Simulation summary

1. Ca2Pd2Au3 (space group C2/m), (001) surface, 12.8 Å thin film: HSE work function φ 4.30 eV
2. Sc2RuCo (space group Fm-3m): GGA-PBEsol average volume per atom 15.2 Å^3/atom
3. Cu2ZnGa2Se2S3 (space group Cm): DFT-LDA mixing enthalpy with respect to Cm Cu2ZnGa2S5 and Cm Cu2ZnGa2Se5 6.493 meV atom⁻¹
4. CuAl4 (space group R-3m), (10-11) surface, 12.1 Å film: HSE calculated band gap Eg 0.00 eV
5. NaLiB2C2 (space group Pmm2): r²SCAN average volume per atom 8.7 Å^3/atom
6. V4InC2As (space group P-6m2), (11-20) surface, 6.0 Å film: HISS calculated band gap Eg 0.00 eV
7. double perovskite Ca2ScOsO6, (010) surface, 11.2 Å thin film: HSE (remark: not the ground state) mean distance to the closest neighbouring atom 2.007 angstrom, slab thickness between the outermost nuclei 10.28 angstrom, minimum interatomic distance 1.835 angstrom
8. TiTa3O6 (space group R-3): r²SCAN unit-cell edge length a 7.904 angstrom, lattice parameter c 14.42 angstrom
9. Au2SnSb2 (space group R-3m), Cu_{i}⁰ center, 35-atom supercell, elemental reference states: PET-OMat-S (machine-learned potential) energy of formation 0.40 eV
10. Ti2ZnAl3 (space group P6_3/mmc), (10-10) surface, 13.3 Å thin film: GGA-PBEsol work function φ 4.19 eV
11. Ti2ZnO (space group Cmcm), (001) surface, 6.2 Å thin film: MACE-MPA-0 (machine-learned potential) specific surface energy 1.29 J/m²
12. ordered GaP0.6As0.4 (space group Imm2), V_{Ga}⁰ center (next to 3 As and 1 P), 50-atom supercell, elemental reference states: PET-OMat-S (machine-learned potential) energy of formation 3.07 eV
13. post-perovskite MgGeO3 (space group Cmcm), Ti substituting for Ge, 1 in 6: HSE unit-cell edge length a 2.814 angstrom, unit-cell edge length b 9.353 angstrom, lattice parameter c 6.968 angstrom, average distance from the dopant site to its 6 nearest neighbors 1.950 angstrom, relative change in volume per atom 1.093 %
14. NiZnAs (space group F-43m), Ni_{As}⁰ center, 24-atom supercell, elemental reference states: HSE (remark: doubtful: it includes the strain energy of another functional's geometry) energy of formation 2.04 eV
15. ZnAs2 (space group P21/c), Pb substituting for Zn (site 2 of 2), 1 in 8: MS1 (remark: doubtful: it includes the strain energy of another functional's geometry) substitution energy E_sub 1.54 eV
16. ordered Cs0.5Na2.5Bi (space group P3m1), (11-20) surface, 5.4 Å thin film: N12-SX calculated band gap Eg 0.48 eV
17. Co2GaGe (space group Fm-3m), (110) surface, 8.1 Å thin film: GGA-PBEsol work function φ 4.83 eV
18. hafnium(III) iodide (space group P-31m), I_{i}⁰ center, 24-site supercell, μ_I at the I-rich limit: r2SCAN+D3(BJ) energy of formation 0.69 eV
19. Pt2GaSi (space group P2_1/m): HSE (remark: doubtful: it includes the strain energy of another functional's geometry) heat of formation -0.86 eV per atom
20. CuAl8, film with its surfaces parallel to the (100) planes, slab thickness ca. 8 Å, Miller indices {110} referred to the underlying cubic lattice: HSE work function φ 3.79 eV
21. MnFe5Ni6 (space group C2/m), (100) surface, 6.1 Å film: r²SCAN near-Fermi-level density of states (DOS, window half-width ≈ 0.2 eV) 0.826 states/eV per atom, spin polarisation of the electronic states near the Fermi level -67.23 %, largest single-site spin moment (m_max) 3.565 Bohr magnetons
22. KNaLi2S2 (space group P4mm): GGA-PBEsol calculated largest energy gap near the Fermi level 2.725 eV, calculated energy of the lowest unoccupied state relative to the highest occupied state 2.725 eV
23. Heusler Co2MnGa (space group Fm-3m), Ge substituting for Ga, 1 in 8: r²SCAN unit-cell edge length a 5.677 angstrom, average distance from the dopant site to its 8 nearest neighbors 2.438 angstrom, relative change in volume per atom -0.030 %
24. Ge11Si (space group R3), V_{Si}⁰ center, 48-site supercell, μ_Si at the Si-rich limit: r²SCAN (remark: doubtful) energy of formation 2.64 eV
25. PdAuAg, (100) film, about 9 Å thick (on the ordered crystal's own axes): GGA-PBEsol near-Fermi-level density of states (DOS, window half-width ≈ 0.2 eV) 0.369 states/eV per atom
26. HPbOI (space group Pnma): sX-LDA calculated smallest valence-to-conduction band gap at the same k-point 3.409 eV
27. Ba2HfNbO6 (space group I4/mmm), P substituting for O, 1 in 18: r²SCAN near-Fermi-level density of states (DOS, window half-width ≈ 0.4 eV) 0.209 states/eV per atom
28. half-Heusler LuPtSb (space group F-43m), (110) surface, 13.7 Å film: r²SCAN (remark: doubtful: it includes the strain energy of another functional's geometry) specific surface energy 1.30 J/m²
29. Ti4Pt3NiGe4 (space group P-4m2): MACE-MPA-0 (machine-learned potential) elastic modulus C44 67.46 GPa, polycrystalline Poisson's ratio ν (Hill average) 0.344
30. 1T-vanadium(IV) selenide, Ag_{V} center, 1/9 substitution: rVV10 (remark: doubtful) near-Fermi-level density of states (DOS, window half-width ≈ 0.4 eV) 0.708 states/eV per atom, spin polarisation of the electronic states near the Fermi level 12.45 %, net spin magnetization integrated over the cell 1.696 Bohr magnetons, largest single-site spin moment (m_max) 0.667 Bohr magnetons
31. D024 ZrPd3 (space group P6_3/mmc): HSE average volume per atom 15.9 Å^3/atom [observed: volume 15.74 Å³/atom (diffraction)]
32. δ-molybdenum mononitride (space group P6_3mc), Li_{Mo} center (site 1 of 2), 1/16 substitution: optB88-vdW (remark: doubtful: it includes the strain energy of another functional's geometry) substitution energy E_sub -0.71 eV